Calculated properties

Within HSE06, K3BAs2 in #15 is found to have a calculated smallest direct gap of 2.39 eV.
the cesium platinum telluride Cs2PtTe2 in #71 was studied in PBE, where its formation enthalpy equals -0.83 eV per atom.
the lutetium magnesium tin oxide Lu2MgSnO6 in #146 was studied in r2SCANh, where its formation enthalpy equals -3.06 eV per atom.
Bi2Ge7Te10 in R3m was studied in HSE06, where its calculated bandgap equals 0.10 eV.
the gallium telluride Ga2Te5 in #87 was studied in HSE06, where its calculated smallest direct gap equals 1.70 eV. In experiments on Ga2Te5 (I4/m), the smallest direct gap is 1.36 eV (film, optical absorption corrected for scattering).
Within r2SCAN, CsFe(CO3)2 in I-42d is found to have a calculated density of 3.19 g/cm³, an energy relative to the most stable decomposition products of 38 meV atom⁻¹ and an atomization energy per atom of 5.38 eV per atom.
Tl2SiSe3 in #2 was studied in HSEsol, where its cell volume per atom equals 28.4 Å3/atom.
the zirconium tantalum silicide Zr7Ta5Si6 in #115 was studied in PBE, where its calculated density equals 8.54 g/cm³, its atomization energy per atom equals 6.88 eV per atom and its total density of states (TDOS) at EF equals 0.54 per eV per atom.
Within r2SCAN, TlAgHgTeSe in #62 is found to have a formation enthalpy of -0.24 eV per atom.
Within r2SCAN+rVV10, GdTh2SbAs2 in #194 is found to have a cell volume per atom of 28.1 Å3/atom.
the strontium iron hydride SrFeH8 in #137 was studied in PBE, where its formation enthalpy equals -0.20 eV per atom.
the potassium nitride KN3 in #166 was studied in HSE06, where its formation enthalpy equals -0.06 eV per atom. In experiments on KN3 (I4/mcm), the formation enthalpy is -1.4 kJ/mol, or -0.00363 eV/atom (298 K).